C5H11PN2F4 (P-1): calculated and measured properties

### Volume
| source | value | notes |
|---|---|---|
| r2SCAN+rVV10 | 8.19 Å³/atom | calculated |
| expt. | 8.93 Å³/atom | 173 K, diffraction |